{"formula": "NdFeB₄", "sg": "Pbam, no. 55", "xc": "r²SCAN", "remark": "4f moments left out", "maximum magnetic moment on an individual atom [Bohr magnetons]": 1.95, "saturation magnetization [T]": 0.32, "abs(P(E_F)) [%]": 4, "energy of the lowest non-ferromagnetic order relative to the ferromagnetic state [meV per magnetic atom]": 6}
{"formula": "Sc12Co2IrInSi2", "sg": "Immm", "xc": "r²SCAN", "mass density [g cm⁻³]": 4.65, "formation energy with respect to competing phases [meV atom⁻¹]": -1, "cohesive energy of the solid [eV/atom]": 4.80, "DOS at E_F [per eV per atom]": 0.20}
{"formula": "Zr₄C₂O", "sg": "C2/m, no. 12", "xc": "r²SCAN", "B_0 [GPa]": 175}
{"formula": "LiMg₄CoF₁₂", "sg": "P2₁, no. 4", "xc": "r²SCAN", "B_0 [GPa]": 90}
{"formula": "RbLaTi₂O₆ (100)", "sg": "Pm-3m, no. 221", "xc": "r2SCAN+rVV10", "remark": "may be polar", "E_surf [J/m²]": 1.18}
{"formula": "Fr₂AgVSe₄", "sg": "Fddd, no. 70", "xc": "HSE06", "calculated smallest direct band-gap energy E_g,dir [eV]": 2.23, "calculated band gap with SOC [eV]": 1.97}
{"formula": "AlB2-type magnesium diboride", "xc": "r2SCAN+rVV10", "volume [Å^3/atom]": 9.5, "measured": "volume 9.68 Å³/atom (diffraction)"}
{"formula": "Bi₃Sc₉N₈", "sg": "P-3m1, no. 164", "xc": "r²SCAN", "mass density [g cm⁻³]": 6.36, "formation energy with respect to competing phases [meV atom⁻¹]": 67, "cohesive energy of the solid [eV/atom]": 5.83, "DOS at E_F [per eV per atom]": 0.19}
{"formula": "Zr3Ni5Pd4", "sg": "P-3m1", "case": "(0001) surface, slab: large", "xc": "RPBE", "H adsorption energy (RPBE) [eV]": -0.36, "E_ads of CO (RPBE) [eV]": -0.78, "DFT-RPBE adsorption energy of atomic hydrogen minus that of CO [eV]": 0.42}
{"formula": "zinc pyroarsenate", "sg": "C2/c, no. 15", "xc": "r²SCAN", "shear modulus of elasticity [GPa]": 37, "Young's modulus (Y) [GPa]": 96}
{"formula": "MgW2O6", "sg": "Pmn21", "xc": "r2SCAN+U", "mass density [g cm⁻³]": 7.78, "formation energy with respect to competing phases [meV atom⁻¹]": 133}
{"formula": "Zr₄W₃Re₅", "sg": "Amm2, no. 38", "xc": "r²SCAN", "calculated energy gap [eV]": 0.00}